Computed values

DFT (PBEsol) gives anhydrite (calcium sulphate) (-1.6% uniaxial strain along [100]) a calculated band gap E_g of 6.1 eV.
HSE06@PBE predicts that ZrCaO2I2 [P4mm, tetragonal] (at 1 GPa) has a calculated band gap E_g of 2.1 eV.
PBE0 predicts that Ge5HfN8 [I-4, tetragonal] has a calculated band gap E_g of 3.2 eV.
vdW-DF-C09 predicts that WMoO6 [Amm2] (+3.38% shear strain between [010] and [001]) has a calculated band gap E_g of 0.8 eV.
HSE06 hybrid DFT predicts that BaBrI [F-43m, cubic] (at 4 GPa) has a calculated band gap E_g of 5.0 eV. Experimentally, BaBrI (Pnma) at ambient pressure has an optical gap of 5.3 eV (78 K).
PBE0 gives Ti2GaTlS6 [Pmm2, orthorhombic] a calculated band gap E_g of 1.7 eV.
RPBE gives Au3Rb5 [P3m1, trigonal] a calculated band gap E_g of 0.0 eV.
GW (G0W0@PBE) gives cubic perovskite calcium tin oxide [Pm-3m, cubic] a calculated band gap E_g of 2.8 eV. Experiment gives CaSnO3 (orthorhombic perovskite) a band gap of 4.4 eV.
HSE06 hybrid DFT gives ordered GeS0.25Se0.5Te0.25 [Pm, monoclinic] (+1.5% biaxial strain in the (001) plane) a calculated band gap E_g of 1.2 eV.
DFT (PBE) gives ordered Na0.8Li0.2Br [I4/mmm, tetragonal] (+1% uniaxial strain along [001]) a calculated band gap E_g of 4.1 eV.
PBEsol0 gives alpha-CsPbI3 [Pm-3m] a calculated band gap E_g of 2.3 eV.
HSE06 hybrid DFT predicts that Zr2BaPbO6 [P4/mmm, tetragonal] (-1% uniaxial strain along [100]) has a calculated band gap E_g of 4.6 eV.